Simulation summary

MACE-MPA-0+D3(BJ) (machine-learned potential) gives ordered ZnS0.6Se0.4 (space group R3m) (-1.5% uniaxial strain along [0001]) a volume per atom of 21 Å^3/atom.

SG4 gives ZnHg2STe2 (space group P3m1) a volume per atom of 29 Å^3/atom.

GGA-PBEsol predicts that YbNi2As2 (space group I4/mmm) (+1% biaxial strain in the (100) plane) has a volume per atom of 16 Å^3/atom.

r2SCAN+D3(BJ) predicts that PdN2F14 (space group I4/m) (+4.5% biaxial strain in the (001) plane) has a volume per atom of 13 Å^3/atom.

GGA-PBEsol gives U2Pt2Sn (space group P4/mbm) a volume per atom of 21 Å^3/atom.

SevenNet-l3i5 (machine-learned potential) predicts that Zr4CrCN4 (space group I4mm) has a volume per atom of 12 Å^3/atom.

r²SCAN gives Mo2IrO6 (space group P-3m1) (at 10 GPa) (remark: not the ground state) a volume per atom of 10 Å^3/atom.

GGA-PBEsol gives Hf2Si3C5 (space group I-4m2) a volume per atom of 12 Å^3/atom.

r²SCAN gives Mg6Ir2Ag (space group P-3m1) a volume per atom of 17 Å^3/atom.

optPBE-vdW predicts that RuNiCu5Al (space group Pmm2) (at 8 GPa) has a volume per atom of 12 Å^3/atom.

PET-OMat-S (machine-learned potential) gives Hf3ZrPd4Ge4 (space group Pm) (+1% biaxial strain in the (001) plane) a volume per atom of 17 Å^3/atom.

r²SCAN gives CuAuBi2Te6 (space group Cm) (+2.4% uniaxial strain along [001]) a volume per atom of 34 Å^3/atom.

GGA-PBEsol predicts that MnP-type palladium monosilicide (+1.5% uniaxial strain along [010]) has a volume per atom of 15 Å^3/atom. Experiment gives unstrained PdSi (Pnma) a volume of 14.51 Å³/atom (diffraction).

GGA-PBEsol gives V5S4 (space group I4/m) a volume per atom of 14 Å^3/atom. Measurements on it find a volume of 14.47 Å³/atom (diffraction).

r²SCAN gives Cu2Si2PBi3 (space group C2) a volume per atom of 25 Å^3/atom.

GGA-PBEsol predicts that MgZr2ScRu2 (space group P4/mmm) has a volume per atom of 18 Å^3/atom.